DFT results

Calculations on BiBaPO<sub>6</sub> in #149 with mTASK (remark: doubtful) yield a hole effective mass (harmonic mean over directions) of 5.349 m₀. With HSE06, we obtain for Ca2SnO4 in I4/mmm (at 16 GPa) an elastic stiffness c44 of 75.54 GPa, a v<sub>t</sub> (polycrystal) of 4.268 km s⁻¹ and a Debye temperature from elastic wave velocities of 612.3 K. Calculations on IrK<sub>2</sub>F<sub>6</sub> in #164 with MACE-MPA-0 (machine-learned potential) yield an average volume per atom of 16.3 A^3/atom. As measured, IrK2F6 (P-3m1) has a volume of 15.00 Å³/atom (diffraction). Calculations on Li<sub>3</sub>N in #221 with PBEsol yield a K<sub>0</sub> of 42 GPa.